First-principles data

β-Tl3VO4 by HSE06 -> mean atomic volume 20.7 A^3/atom
CaMnP2O7 (P-1) by r²SCAN+U -> mean atomic volume 11.8 A^3/atom; vs lab value: volume = 11.81 Å³/atom (diffraction)
ordered AuGa0.5Al0.5Se2 (I-4) by r²SCAN+rVV10 -> density 6.97 g cm⁻³, decomposition energy (negative if stable) 112 meV/atom, crystal binding energy relative to isolated atoms 3.59 eV atom⁻¹
Ni3SiB (C2/m) by r2SCAN -> density 7.28 g cm⁻³, decomposition energy (negative if stable) 65 meV/atom, crystal binding energy relative to isolated atoms 5.32 eV atom⁻¹, electronic DOS g(EF) 0.28 per eV per atom
Ba4PdO6 (R-3c) by r2SCAN -> density 6.51 g cm⁻³, decomposition energy (negative if stable) -12 meV/atom, crystal binding energy relative to isolated atoms 4.98 eV atom⁻¹
Cu8As (Cmcm) by r2SCAN -> density 8.95 g cm⁻³, decomposition energy (negative if stable) 36 meV/atom, crystal binding energy relative to isolated atoms 3.75 eV atom⁻¹, electronic DOS g(EF) 0.29 per eV per atom
CNGS (Ca3Ga3NbSi2O14) by r²SCAN+rVV10 -> mean atomic volume 12.2 A^3/atom
Lu5In3 (P63/mcm) by r²SCAN+rVV10 -> mean atomic volume 26.4 A^3/atom
Hf2Ti3N4 (P-3m1), Cu interstitial defect by r2SCAN -> binding energy of a single interstitial Cu atom -2.35 eV, effective volume of one added copper atom 13.0 Å³, change in total cell magnetisation on addition of one copper atom 0.00 Bohr magnetons
Tl2AsF5 (Cm) by r²SCAN+rVV10 -> E_f -2.11 eV atom⁻¹
BaPtTeO6 (P312) by r²SCANh -> computed Eg 3.64 eV
Cu23Ag17 (P1) by RPBE (remark: on (001)) -> double-layer capacitance (RPBE) 17.8 μF/cm², RPBE potential of zero charge U_PZC -0.35 V
Y4Bi8Ta3PO28 (P2/m) by r²SCANh -> computed Eg 3.00 eV
Bi3SbS6 (P21/m), neutral S vacancy, S-rich by r²SCAN+rVV10 -> defect formation energy 1.77 eV
Sr2FeAlO6 (P4/mmm) by r2SCAN -> E_f -2.62 eV atom⁻¹
Pd6B(110) surface (C2/c) by PBEsol -> surface formation energy 1.87 J m⁻²